First-principles data

crystal & symmetry & functional & calculated band gap [eV] & experimental value \\
\hline
MgBi$_{2}$O$_{6}$ & I4/m, No. 87 & hybrid DFT (HSE06) & 2.10 & MgBi2O6 (trirutile, P42/mnm): band gap = 1.66 eV (powder, UV-Vis diffuse reflectance) \\